Simulation summary

Within r²SCAN, Ag3Sb (Pmmn) is found to have a mean atomic volume of 19.5 Å^3/atom. Experimentally, it has a volume of 19.03 Å³/atom (diffraction).